| formula | symmetry | system | measured | method | remark | result |
|---|---|---|---|---|---|---|
| GaAl3O6 | Pna21 | - | - | DFT-r2SCAN | - | net magnetic moment μ 0.00 μB/atom |
| Pd6Pt9P2 | #148 | - | - | DFT-r2SCAN | - | average interband ε_2 from 800 to 2500 nm 58.8; mean absorption cross section per unit volume of a small sphere in water at wavelengths from 700 to 1350 nm 3.4 μm² per μm³; mean absorption cross section per unit volume of a small sphere in water at wavelengths from 400 to 700 nm 15.8 μm² per μm³ |
| MoTe4I | #2 | - | - | rev-vdW-DF2 | - | crystallographic density D_x 6.28 g/cm3; energy relative to competing phases -22 meV per atom |
| KAgI2 | #62 | - | - | r²SCAN+rVV10 | - | net magnetic moment μ 0.00 μB/atom |
| RhAsS | #198 | - | - | r²SCAN+rVV10 | - | electric field gradient V_zz at the As site 25.18 10²¹ V/m²; η_Q(As) 0.00; As-75 NQR line position 94.66 MHz; arsenic-75 nuclear quadrupole coupling 189.33 MHz |
| 3R-NbSe2 | #160 | wavelength: 633, thickness: 10 | NbSe2 (P63/mmc): plasma energy = 1.21 eV (along c, conductivity sum rule to 8) | r²SCAN, from the optical spectrum | - | conduction-electron plasma energy 2.76 eV |
| BaSrTl6 | #123 | - | - | DFT-r2SCAN | - | crystallographic density D_x 9.53 g/cm3; energy relative to competing phases 64 meV per atom; atomisation energy per atom 2.35 eV per atom; DOS at the Fermi level 0.65 per eV per atom |
| SiO2 | #9 | - | SiO2 (rutile (stishovite), P42/mnm): highest zone-centre phonon = 967 cm⁻¹ (Raman scattering) | r²SCAN+rVV10 | without LO-TO splitting | top zone-centre optical mode 1255 cm-1 |